Q: What does LAK give for the neutral point defect S(Se) in ordered ZnS₀.₅Se₀.₅ in R3m (28-atom supercell, referenced to the pure elements) (remark: doubtful: it includes the strain energy of another functional's geometry)?
A: The defect formation energy is -0.63 eV.

Q: What does r2SCAN give for a sheet of In4Se3S?
A: The enthalpy of formation is -0.67 eV/atom.

Task: estimate the SCAN result for a (112̄0)-oriented surface of Pb₄CdSTe₄ in R3m (6.6-Å-thick slab) (remark: doubtful: it includes the strain energy of another functional's geometry).
Answer: surface energy per unit area 0.40 J m⁻²

Task: estimate the PBE result for CoPtSi₄ in R3̄m.
Answer: enthalpy of formation -0.46 eV/atom

Q: What does SCAN give for a 2D sheet of ordered Al₀.₅Ga₀.₅Te?
A: The E_vac − E_CBM is 3.57 eV.

Task: estimate the PBEsol+D3(BJ) result for Rb2SnI6 in Fm-3m (remark: doubtful).
Answer: elastic stiffness constant C44 14.95 GPa

Task: estimate the HSE03 result for a 2D sheet of SnBiSbTe₄ in R3m (1 layer thick).
Answer: computed lowest direct band-gap energy E_dir 1.006 eV

Task: estimate the HSE06@PBE result for NbNO in I4₁md.
Answer: computed band gap 2.42 eV
In the lab, NbNO (P21/c) shows a band gap of 2.1 eV (film).

Q: What does rev-vdW-DF2 give for Cs₂Te₃ in Cc?
A: The computed largest eigenvalue gap in the neighborhood of the Fermi level is 0.507 eV and the computed HOMO-LUMO gap is 0.507 eV.

Task: estimate the MACE-MPA-0 (machine-learned potential) result for the point defect In(Ti) in hcp titanium (on 1 of 36 sublattice sites).
Answer: ΔE_sub -0.36 eV

Q: What does PBE give for a (112̄0)-oriented surface of ordered Sc₂In₀.₅Ga₀.₅ in P6̄m2 (7.4-Å-thick slab)?
A: The surface energy per unit area is 1.16 J m⁻².

Task: estimate the PBEsol result for a (110)-oriented surface of γ-titanium monoaluminide (12.0-Å-thick slab).
Answer: density of states within about 0.2 eV of the Fermi energy 0.896 states/eV per atom

Task: estimate the LDA result for ordered YSc₀.₅In₀.₅N₂ in I4̄m2.
Answer: computed band gap 0.73 eV

Q: What does RPBE give for a 2D sheet of titanium(III) bromide (TiBr₃)?
A: The largest on-site spin moment is 1.137 μ_B.

Q: What does PBE give for a (101̄0)-oriented surface of wurtzite mercury(II) sulfide (11.0-Å-thick slab)?
A: The E_vac − E_CBM is 5.13 eV.

Task: estimate the PBEsol result for the neutral point defect Cdᵢ in Pd₅CdAs in P4/mmm (28-atom host supercell).
Answer: density of states within about 0.4 eV of the Fermi energy 0.301 states/eV per atom